We ran DFT (PBE) on Pb2HfSnO6 (P4/mmm) and found that its E_f is -2.0 eV/atom.

When proustite (silver thioarsenite) is calculated with DFT (r2SCAN) (remark: doubtful: it includes the strain energy of another functional's geometry), the E_f is -0.2 eV/atom. When it is measured, the formation enthalpy is -111 kJ/mol (by high-temperature calorimetry).

We ran DFT (LDA) on hexagonal SnTi2 (P63/mmc) (remark: doubtful: it includes the strain energy of another functional's geometry) and found that its E_f is -0.4 eV/atom.

When rhombohedral AlLuGa2O6 (R3) is calculated with DFT (PBE), the E_f is -2.5 eV/atom.

We ran LAK on tetragonal Pd2BaP2 (P4/mmm) and found that its E_f is -0.9 eV/atom.

When hexagonal ZnAu (P63/mmc) is calculated with AM05, the E_f is -0.1 eV/atom. When ZnAu (Pm-3m) is measured, the formation enthalpy is -46.1 kJ/mol (298 K).

When monoclinic NbTe2 (C2/m) is calculated with PBE+D3(BJ), the E_f is -0.5 eV/atom.

We ran r2SCAN+D4 on orthorhombic Hg2Ag2Cl3Br (Pmm2) (remark: doubtful: it includes the strain energy of another functional's geometry) and found that its E_f is -0.5 eV/atom.

When NbTaC2 (P4/mmm) is calculated with DFT (PBE), the E_f is -0.7 eV/atom.

We ran vdW-DF-cx on orthorhombic SnOsSe (Pmn21) and found that its E_f is 0.0 eV/atom.

When TiMoCr2 (Fm-3m) is calculated with PET-OMat-S (machine-learned potential), the E_f is 0.0 eV/atom.

When tetragonal ZnLiH2 (P4/mmm) is calculated with DFT (PBEsol), the E_f is 0.0 eV/atom.

When W2V2Ge3Si5 (Pm) is calculated with DFT (PBEsol), the E_f is -0.3 eV/atom.

When rutile germanium oxide (P42/mnm) is calculated with DFT (LDA) (remark: doubtful: it includes the strain energy of another functional's geometry), the E_f is -2.0 eV/atom. When it is measured, the formation enthalpy is -580.1 kJ/mol (298.15 K).

We ran vdW-DF-C09 on tetragonal CuMnPb2O4 (P4/mmm) (remark: doubtful: it includes the strain energy of another functional's geometry) and found that its E_f is -1.2 eV/atom.

We ran WC on rhombohedral HgSbSe2 (R-3m) and found that its E_f is -0.2 eV/atom.

We ran DFT (PBE) on orthorhombic SnAu2PSb (Amm2) (remark: doubtful: it includes the strain energy of another functional's geometry) and found that its E_f is 0.1 eV/atom.

We ran DFT (PBE) on orthorhombic TiHf2S6 (Immm) and found that its E_f is -1.1 eV/atom.

We ran DFT (PBE) on Fe4Co3Ni (P4/mmm) and found that its E_f is 0.0 eV/atom.

We ran DFT (LDA) on SnPb2CGe2 (I-4m2) (remark: doubtful: it includes the strain energy of another functional's geometry) and found that its E_f is 0.7 eV/atom.

We ran DFT (PBEsol) on rhombohedral zinc tin arsenide (ZnSnAs2) (R3m) and found that its E_f is -0.1 eV/atom. Experimentally, ZnSnAs2 (I-42d) has a formation enthalpy of -58.6 kJ/mol, or -0.152 eV/atom.

When AgCu11Al4 (P-4m2) is calculated with DFT (PBE), the E_f is -0.2 eV/atom.

We ran DFT (LDA) on AlTaO4 (P-4m2) and found that its E_f is -3.2 eV/atom.

We ran PBE+D3 on rhombohedral Al2GaIn2N5 (R3m) (remark: doubtful: it includes the strain energy of another functional's geometry) and found that its E_f is -0.6 eV/atom.

When MoPtMn2 (F-43m) is calculated with DFT (PBEsol), the E_f is 0.1 eV/atom.

We ran DFT (PBEsol) on tetragonal ordered Na0.8Li0.2F (I4/mmm) (remark: doubtful: it includes the strain energy of another functional's geometry) and found that its E_f is -2.7 eV/atom.

We ran DFT (LDA) on ε-indium sulphide and found that its E_f is -0.7 eV/atom. Experimentally, In2S3 (I41/amd) has a formation enthalpy of -355.6 kJ/mol (298 K).

We ran DFT (PBEsol) on monoclinic scandium tantalate (ScTaO4) (P21/c) (remark: doubtful: it includes the strain energy of another functional's geometry) and found that its E_f is -3.4 eV/atom.

When rhombohedral Be4CdS3Se2 (R3m) is calculated with DFT (r2SCAN), the E_f is -0.9 eV/atom.

When tetragonal SnSrO2 (P4mm) is calculated with PBE+D3(BJ), the E_f is -2.0 eV/atom.

We ran DFT (LDA) on orthorhombic PtCo3RuSi10 (Imm2) (remark: doubtful: it includes the strain energy of another functional's geometry) and found that its E_f is -0.5 eV/atom.

When hexagonal Tl2Ba (P6/mmm) is calculated with DFT (r2SCAN), the E_f is -0.4 eV/atom.